DFT results

| Crystal | Symmetry | System | Method | Remark | Result | measured |
|---|---|---|---|---|---|---|
| BiSbSeTe2 | C2/m | sheet, 2 layers | PBE+D3 | - | valence band maximum below the vacuum level 5.00 eV | - |
| Hg | P6₃/mmc | - | HSE03 | - | calculated band gap Eg 0.00 eV | Hg (solid): band gap = 0 eV (a metal, no gap) |
| Mg₄ZnO₅(100) surface | C2/m | film thickness 8.6 Å | r²SCAN | - | mean distance to the closest neighbouring atom 1.957 Å; film thickness (nucleus to nucleus) 7.667 Å; closest atom–atom distance 1.863 Å | - |
| C49-TiSi₂(001) surface | - | film thickness 5.4 Å | GGA-PBE | - | γ_surf 1.68 J m-2 | - |
| M-YNbO₄ | - | - | GGA-PBEsol | - | average volume per atom 12.2 A^3/atom | volume = 12.36 Å³/atom (diffraction) |
| anatase-type SnO2 | I41/amd | - | r²SCAN | - | calculated Eg (direct) 2.544 eV | SnO2 (P42/mnm): band gap = 3.6 eV (n-type) |
| MgZn2O3 | P21 | - | SCAN | - | calculated largest gap near EF 1.748 eV; calculated electronic gap between occupied and empty levels 1.748 eV | MgZn2O3 (alloy, P63mc): band gap = 3.99 eV (film, optical transmission) |
| In2GaAlAs4 | Cm | (010) surface, 8.4 Å film | LAK | doubtful: it includes the strain energy of another functional's geometry | γ_surf 0.64 J m-2 | - |
| hcp Ru | - | point defect Co_Ru, 1/36 substitution | SevenNet-0 (machine-learned potential) | - | substitution energy 0.53 eV | - |
| Ba2MgInSiGe | Cm | - | r²SCAN | - | formation energy -0.50 eV per atom | - |
| YScAl2O6 | R32 | - | MACE-MPA-0 (machine-learned potential) | - | average volume per atom 10.0 A^3/atom | - |
| wolframite-type MnMoO₄(001) surface | P2/c | film thickness 5.0 Å | LDA+U | not the ground state; doubtful: it includes the strain energy of another functional's geometry | γ_surf 1.02 J m-2 | - |
| Li₂CuW₂O₈ | P-1 | - | GGA-PBE | - | formation energy -1.96 eV per atom | - |
| Li₂TaNbO₆ | R3 | point defect Oᵢ×, 40-site supercell | HSE06@PBE | - | calculated largest gap near EF 4.954 eV; calculated electronic gap between occupied and empty levels 4.954 eV | - |
| delafossite CuInO2 | R-3m | (11-20) surface, 8.4 Å film | r²SCAN | - | valence band maximum below the vacuum level 4.47 eV | - |
| scheelite-type YAsO4 | I41/a | (001) surface, 8.4 Å film | HSE06@PBE | - | calculated Eg (direct) 5.824 eV | - |
| Y₂Sc₃N₅(100) surface | C2/m | film thickness 19.0 Å | MACE-MPA-0 (machine-learned potential) | - | γ_surf 2.50 J m-2 | - |
| PtNiCuAl₂(11-20) surface | P3m1 | film thickness 8.1 Å | GGA-PBEsol | - | γ_surf 1.68 J m-2 | - |
| CdInAlO₄ | R3m | point defect V_Cd×, 28-site supercell | GGA-PBE | - | total magnetization of the cell 2 Bohr magnetons; highest spin magnetic moment among all atomic sites 0.345 Bohr magnetons | - |
| NiRu₃Si₈ | Pm-3m | - | GGA-PBE | - | average volume per atom 14.8 A^3/atom | - |
| TiTaNbC₃(110) surface | I4mm | film thickness 8.9 Å | r²SCAN+rVV10 | - | work function Φ 3.77 eV | - |
| Si₂CGe | Cm | point defect V_Si× (site 1 of 6), 36-site supercell | GGA-PBEsol | - | mean density of states in a window of roughly ±0.4 eV centred on EF 0.146 states/eV per atom | - |
| CuPt-ordered In₂AsSb | - | point defect V_In× (next to 1 As and 3 Sb), 28-atom supercell, elemental reference states | GGA-PBE | doubtful: it includes the strain energy of another functional's geometry | E_form 1.38 eV | - |
| CSi5 | P-6m2 | B substituting for Si (site 1 of 5), 10% B | TPSS | - | mean density of states in a window of roughly ±0.4 eV centred on EF 0.149 states/eV per atom | - |